Calculated properties

Within HSE06+D3, CdClI (P2_1/m) is found to have a calculated minimum direct band gap of 3.530 eV and a directional harmonic mean hole mass ⟨1/mh*⟩⁻¹ of 0.731 m_e. Within r2SCAN meta-GGA, CoAg2CuSn2 (Immm) (remark: not the ground state) is found to have a DOS within ~0.2 eV of EF of 0.516 states/eV per atom, a degree of spin polarisation around EF of -34.86 % and a largest local magnetic moment (spin contribution) of 1.391 μB. Within DFT (PBEsol), TaPd7 (C2/m) is found to have a formation energy of -0.33 eV atom⁻¹. Within DFT-LDA, Y2Co5P2 (P4/mmm) is found to have a DOS within ~0.2 eV of EF of 0.699 states/eV per atom, a largest local magnetic moment (spin contribution) of 0.000 μB and a degree of spin polarisation around EF of -34.57 %. Within r2SCAN meta-GGA, ZrGaAl2 (P4/mmm) is found to have a θD from the mean sound velocity of 435.0 K. Within r2SCAN meta-GGA, Sn4Ge4SeSTe6 (P-1) is found to have a calculated band gap of 0.28 eV. Cu4ZnCdAl2Te8 (Amm2) was studied in vdW-DF2, where its DOS within ~0.4 eV of EF equals 0.471 states/eV per atom. Within rev-vdW-DF2, 4Hb-TaS2 (ε_[1-100] = +1.5%, uniaxial) is found to have an atomic volume of 19.2 Å³/atom. Experimentally, unstrained TaS2 (Fmm2) has a volume of 35.06 Å³/atom (diffraction). Nb2WS2Se4 (P3m1) was studied in DFT-LDA, where its DOS within ~0.2 eV of EF equals 0.605 states/eV per atom. Within PET-OMat-S (machine-learned potential), TiTaIrNi5 (Pmm2) is found to have a VRH shear modulus G of 102.7 GPa, a Young's modulus E in the Hill approximation of 265.8 GPa, a Voigt-Reuss-Hill Poisson ratio ν_VRH of 0.294, an isotropic aggregate VP of 5.455 km/s, a polycrystalline shear wave velocity of 2.949 km/s and a θD from the mean sound velocity of 421.6 K. Within r2SCAN meta-GGA, TaGeSe2 (P6_3/mmc) is found to have a crystal density of 7.724 g cm⁻³, an average distance from each atom to its closest neighbor of 2.627 Å, an a of 3.387 Å, a unit cell dimension c of 17.81 Å and a mean distance d_avg of the 2 nearest atoms from the Ge site of 2.772 Å. Within PBEsol+D3(BJ), CaClI (C2/m) is found to have a minimum optical phonon frequency ω_min at the Γ point (imaginary modes negative) of 35.38 1/cm. Ag4CuAl3 (P2/m) was studied in HSE06 hybrid DFT, where its atomic volume equals 16.1 Å³/atom. Sc2ZrPd (P4/mmm) (biaxially strained by +1% in the (001) plane) was studied in PET-OMAD-S (machine-learned potential), where its total energy per atom referenced to zero strain equals 0.948 meV/atom and its direction-averaged in-plane stress σip (positive for tension) equals 0.682 GPa. Ge2Bi2S5 (P-3m1) (biaxially strained by +2.4% in the (0001) plane) was studied in optPBE-vdW, where its 50th-percentile optical transition energy equals 2.705 eV, its total energy per atom referenced to zero strain equals 8.051 meV/atom and its direction-averaged in-plane stress σip (positive for tension) equals 2.242 GPa. NiCo2Cu2Al (Imm2) (fixed IrCo2Cu2Al cell) was studied in HSEsol, where its calculated band gap equals 0.00 eV.